First-principles data

According to LDA, AsClNaTi (11-20) (R3m) (3.5 Å film) has an E<sub>vac</sub> − E<sub>F</sub> of 3.69 eV.

At the PBE level, a film with its surfaces parallel to the (010) planes of MoW (about 9 Å thick ({110} on the underlying cubic axes), with Ta for the outermost Mo) shows an E<sub>vac</sub> − E<sub>F</sub> of 4.76 eV.

At the PBE level, a (110) film of CoGa (about 12 Å thick, with Hf for the outermost Ga) shows an E<sub>vac</sub> − E<sub>F</sub> of 4.16 eV.

At the r2SCAN level, the (010) surface of Nb2AsP (Imm2) (11.9 Å film) shows an E<sub>vac</sub> − E<sub>F</sub> of 4.58 eV.

As measured, CoLaSi (P4/nmm) has a work function of 2.7 eV. According to vdW-DF-C09, CoLaSi (100) (P4/nmm) (6.1 Å film) has an E<sub>vac</sub> − E<sub>F</sub> of 2.65 eV.

According to LDA, the (10-10) surface of MoAl5 (P6322) (4.2 Å film) has an E<sub>vac</sub> − E<sub>F</sub> of 4.60 eV.

According to r²SCAN+D3(BJ)-ATM, the (10-10) surface of Ru2B3 (P63/mmc) (10.0 Å film) has an E<sub>vac</sub> − E<sub>F</sub> of 5.01 eV.

Experiment gives TiN (Fm-3m) a work function of 3.74 eV. According to PBE, the (001) surface of rock-salt TiN (Fm-3m) (6.3 Å film) has an E<sub>vac</sub> − E<sub>F</sub> of 2.92 eV.

At the r2SCAN level, the (010) surface of TiMoCo (Ima2) (8.8 Å film) shows an E<sub>vac</sub> − E<sub>F</sub> of 3.60 eV.

Experimentally, NiTe2 (P-3m1) has a work function of 4.5 eV (single crystal, (0001) face, 300 K, low-energy cutoff in two-photon photoemission). At the PBE level, the (11-20) surface of 1T-NiTe2 (P-3m1) (9.7 Å film) shows an E<sub>vac</sub> − E<sub>F</sub> of 4.64 eV.

At the r2SCAN level, a (10-10) film of AgTiGe (about 12 Å thick (on the ordered crystal's own axes), with Tl for the outermost Ag) (remark: doubtful) shows an E<sub>vac</sub> − E<sub>F</sub> of 3.56 eV.

According to HSEsol, a film with its surfaces parallel to the (001) planes of GePt<sub>2</sub>Si (about 11 Å thick (on the ordered crystal's own axes), with C for the outermost Si) has an E<sub>vac</sub> − E<sub>F</sub> of 4.76 eV.

At the PBEsol level, NNbTa (11-20) (P3m1) (7.7 Å film) shows an E<sub>vac</sub> − E<sub>F</sub> of 3.69 eV.

At the PBEsol level, a (100) film of ZrTiSi2 (about 7 Å thick (on the ordered crystal's own axes), with Hf for the outermost Ti) shows an E<sub>vac</sub> − E<sub>F</sub> of 3.64 eV.

At the PBEsol level, Ga substituting for W in a sheet of WMoS4 (16.7% Ga) shows an E<sub>vac</sub> − E<sub>F</sub> of 5.54 eV.

According to BLYP, a film with its surfaces parallel to the (110) planes of AlAs (about 8 Å thick, with N for the outermost As) has an E<sub>vac</sub> − E<sub>F</sub> of 4.60 eV.

At the LDA level, the (100) surface of MoAs2 (C2/m) (15.8 Å film) shows an E<sub>vac</sub> − E<sub>F</sub> of 4.74 eV.

At the LDA level, the (010) surface of NbPt2 (Immm) (9.9 Å film) shows an E<sub>vac</sub> − E<sub>F</sub> of 5.02 eV.

At the PBE level, the (001) surface of Ta2Mo (Fmmm) (13.6 Å film) shows an E<sub>vac</sub> − E<sub>F</sub> of 4.67 eV.

According to LDA, a film with its surfaces parallel to the (11-20) planes of MoN (about 7 Å thick, with Nb for the outermost Mo) has an E<sub>vac</sub> − E<sub>F</sub> of 4.30 eV.

At the PBE level, AlPbZr<sub>4</sub> (11-20) (P-6m2) (5.0 Å film) shows an E<sub>vac</sub> − E<sub>F</sub> of 3.67 eV.

At the PBEsol level, the (111) surface of Mg3Sc (Pm-3m) (10.3 Å film) shows an E<sub>vac</sub> − E<sub>F</sub> of 3.71 eV.

At the PBEsol level, Au<sub>3</sub>Pd<sub>2</sub> (100) (C2/m) (8.1 Å film) shows an E<sub>vac</sub> − E<sub>F</sub> of 5.14 eV.

At the PBEsol level, a (0001) film of Al (about 12 Å thick, with Cu for the outermost Al) shows an E<sub>vac</sub> − E<sub>F</sub> of 4.72 eV.